CuGaPCl(11-20) surface (R3m, No. 160) (3.9 Å film) was studied in DFT-PBE, where its electron affinity (EA) equals 3.42 eV. FeCu3 (P4/mmm, No. 123) was studied in SevenNet-l3i5 (machine-learned potential), where its average volume per atom equals 12.0 Å3/atom. Within PET-OMat-S (machine-learned potential), a neutral missing Li atom (V(Li)) (site 2 of 2) in hexagonal LiO (32-atom cell, Li-rich) is found to have a formation energy of 3.36 eV. Mo on the Nb site (Mo(Nb)) in TiNbCo4 (F-43m, No. 216) (1 in 4) was studied in DFT-PBEsol (remark: doubtful), where its net spin magnetic moment per cell equals 3.078 μ_B. Within DFT-PBE, a freestanding sheet of Ni2P2Se5S (remark: not the ground state) is found to have a density of states N(E) averaged over approximately EF ± 0.4 eV of 0.390 states/eV per atom, a spin polarization near EF of 0.29 % and a maximum site-projected spin moment of 1.121 μ_B. Ba substituting for Y in LaYAl2O6 (R32) (1 in 4) was studied in DFT-PBE, where its lattice constant a equals 5.393 Å, its cell parameter along the c axis equals 13.09 Å, its avg. dopant–NN distance (3 neighbors) equals 2.588 Å and its relative change in volume per atom equals 1.863 %. A neutral missing In atom (V(In)) (next to 3 P and 1 Sb) in In3Al3P2Sb4 (P3m1, No. 156) (36-atom cell, from the pure elements) was studied in DFT (LDA) (remark: doubtful: it includes the strain energy of another functional's geometry), where its formation energy equals 3.78 eV. Within DFT-PBEsol, a neutral Ga-on-Ge antisite (Ga(Ge)) in V6GaGe (Pm-3, No. 200) (32-atom cell) (remark: doubtful) is found to have a density of states N(E) averaged over approximately EF ± 0.4 eV of 1.350 states/eV per atom and a spin polarization near EF of -6.20 %. As measured, AlN (phase not stated) has an electron affinity of 1.9 eV (clean surface, approximate). AlN(110) surface (F-43m, No. 216) (9.3 Å film) was studied in DFT-PBE, where its electron affinity (EA) equals 3.09 eV. The (100) surface of MgCdZn3Se5 (Imm2) (6.1 Å film) was studied in DFT-PBEsol, where its ionization energy equals 5.59 eV. Within DFT-r2SCAN, a neutral Ni-on-Si antisite (next to 1 Co and 3 Ni) in Co2NiSi6 (P-3m1) (36-atom cell) is found to have a density of states N(E) averaged over approximately EF ± 0.4 eV of 0.341 states/eV per atom. The (11-20) surface of CdHgZnS3 (P3m1) (8.2 Å film) was studied in HSE06@PBE, where its ionization energy equals 6.58 eV. As measured, the (10-10) surface of ZnO (P63mc) has an electron affinity of 4.6 eV ((10-10) face). The (10-10) surface of wurtzite ZnO (P63mc) (11.4 Å film) was studied in PBE0@PBE, where its electron affinity (EA) equals 4.54 eV. Within DFT-PBE, the (10-11) surface of Li2ZrN2 (P-3m1) (5.0 Å film) is found to have an ionization energy of 2.81 eV. Sb substituting for Pt (site 2 of 2) in PdPtS2 (Pmm2) (1 in 8) was studied in DFT-PBE (remark: doubtful: it includes the strain energy of another functional's geometry), where its substitutional energy equals 0.52 eV. Within DFT-PBE, a neutral missing Si atom (V(Si)) in TaSiC2 (R3m, No. 160) (28-atom cell, from the pure elements) is found to have a formation energy of 3.24 eV.